Calculations on orthorhombic lithium aluminum selenide (No. 33) with HSE06 hybrid DFT yield a theoretical least direct gap of 4.22 eV. When it is measured, the band gap is 3.6 eV (powder, optical band gap).
With HSE06 hybrid DFT, we obtain for orthorhombic copper(II) chloride (No. 58) a theoretical least direct gap of 3.20 eV.
Calculations on tetragonal ordered InAs0.5P0.5 (No. 115) with HSEsol yield a theoretical least direct gap of 0.89 eV, a density of 5.30 g/cm³ and an energy above competing phases of 6 meV/atom.
Calculations on monoclinic Rb3AuHg2Pb2 (No. 12) with HSE06 hybrid DFT yield a theoretical least direct gap of 0.36 eV.
Calculations on orthorhombic SrCu2GeS4 (No. 40) with DFT (PBE) yield a theoretical least direct gap of 1.20 eV.
With DFT (PBE), we obtain for orthorhombic EuBeF4 (No. 63) a theoretical least direct gap of 0.27 eV.
Calculations on rhombohedral calcium hexafluorosilicate (No. 148) with HSE06 hybrid DFT yield a theoretical least direct gap of 10.20 eV.
With HSE06 hybrid DFT, we obtain for high-pressure hexagonal lithium carbonate a theoretical least direct gap of 6.32 eV. Experimentally, Li2CO3 (C2/c) has an optical gap of 7.5 eV (roughly, between 7.1 and 7.6 eV by the onset's assumed shape, at 295 K, by reflection electron energy loss spectroscopy).
Calculations on RbK2Cd3Sb3 (P-62m) with HSEsol yield a theoretical least direct gap of 0.76 eV, a density of 4.53 g/cm³ and an energy above competing phases of 40 meV/atom.
Calculations on defect chalcopyrite CdAl2Te4 with DFT (PBEsol) yield a theoretical least direct gap of 1.70 eV.
Calculations on tetragonal Cs4Pb4Sn5 (No. 107) with HSE06 hybrid DFT yield a theoretical least direct gap of 1.58 eV.
Calculations on tetragonal Li2InGaS4 (No. 82) with HSEsol yield a theoretical least direct gap of 3.68 eV, a density of 3.24 g/cm³ and an energy above competing phases of 2 meV/atom.
Calculations on LaB2O4Cl (P-1) with HSE06 hybrid DFT yield a theoretical least direct gap of 6.66 eV.
With HSE06 hybrid DFT, we obtain for tetragonal CuAuI4 (No. 132) a theoretical least direct gap of 0.56 eV.
With HSE06 hybrid DFT, we obtain for alpha-boron oxide a theoretical least direct gap of 8.63 eV and a density of 2.43 g/cm³. Measurements on B2O3 (P3121) find a density of 2.56 g/cm³ (B2O3-I (hexagonal)).
With r2SCAN+U, we obtain for CsCo2FeO6 (I-42d) a theoretical least direct gap of 1.85 eV.
With r2SCAN+rVV10, we obtain for LuOCl (P-3m1) a theoretical least direct gap of 5.31 eV.
With DFT (PBE), we obtain for cubic CsBaCl3 (No. 198) a theoretical least direct gap of 4.98 eV.
With HSE06+D3, we obtain for IrPSe (Pca21) a theoretical least direct gap of 2.98 eV, a theoretical band gap with spin-orbit coupling of 2.01 eV, a density of 10.61 g/cm³ and an energy above competing phases of -183 meV/atom. In the lab, IrPSe (pyrite-type derivative) shows a density of 10.3 g/cm³ (298 K, ordered, X-ray density).
Calculations on monoclinic Sr2LaI7 (No. 11) with HSE06 hybrid DFT yield a theoretical least direct gap of 3.68 eV.
Calculations on tetragonal SrPb4Te5 (No. 139) with HSE06 hybrid DFT yield a theoretical least direct gap of 1.45 eV.
Calculations on tetragonal KSrSb (No. 129) with DFT (PBE) yield a theoretical least direct gap of 1.18 eV.
Calculations on orthorhombic CsAuHg (No. 44) with DFT (PBE) yield a theoretical least direct gap of 0.36 eV.
With HSE06 hybrid DFT, we obtain for orthorhombic thulium(III) sulfide (No. 70) (remark: 4f levels left out) a theoretical least direct gap of 2.74 eV.
Calculations on cubic manganese(II) fluoride (No. 227) with r2SCAN+U yield a theoretical least direct gap of 4.53 eV. When MnF2 (rutile, P42/mnm) is measured, the band gap is 9.0 eV.
Calculations on tetragonal PbSnF4 (P4/nmm) with HSE06 hybrid DFT yield a theoretical least direct gap of 4.49 eV, a density of 6.44 g/cm³ and an energy above competing phases of 20 meV/atom. As measured, it has a density of 6.57 g/cm³ (tetragonal, X-ray density). As measured, PbSnF4 (fluorite, Fm-3m) has a band gap of 3.5 eV (quenched to room temperature).
With HSE06 hybrid DFT, we obtain for triclinic RbAgHg2I6 (No. 1) a theoretical least direct gap of 2.50 eV.
Calculations on cubic lead bromide (No. 225) with HSE06 hybrid DFT yield a theoretical least direct gap of 3.85 eV. Measurements on PbBr2 (Pnma) find an optical gap of 3.97 eV (8 K, polarized reflectance).
Calculations on delafossite LaCuO2 (R-3m) with HSE06 hybrid DFT yield a theoretical least direct gap of 3.97 eV, a density of 5.38 g/cm³ and an energy above competing phases of -38 meV/atom.
Calculations on orthorhombic LiMgVF7 (No. 20) with r2SCAN+U yield a theoretical least direct gap of 1.57 eV.
Calculations on MnCuSeAt (P3m1) with HSE06 hybrid DFT yield a theoretical least direct gap of 2.42 eV.
Calculations on HgAl2S4 (I-4) with HSE06 hybrid DFT yield a theoretical least direct gap of 3.24 eV.